compound; symmetry; system; method; result; lab value
Fe₄Ga₃; No. 139; -; r²SCAN+rVV10; "DOS within ~0.2 eV of EF 0.482 states/eV per atom; spin polarization near the Fermi level -37.13 %; maximum local spin moment 2.705 μB"; -
Al₅As₂P₂Sb; No. 44; at 2 GPa; HSE; computed Eg^dir 1.631 eV; -
BaPtGe3; I4mm; -; HSE; mean atomic volume 21.5 Å³ per atom; volume 21.31 Å³/atom (293 K, diffraction)
Y2ZnIn; I4/mmm; -; BEEF-vdW; mean atomic volume 25.1 Å³ per atom; -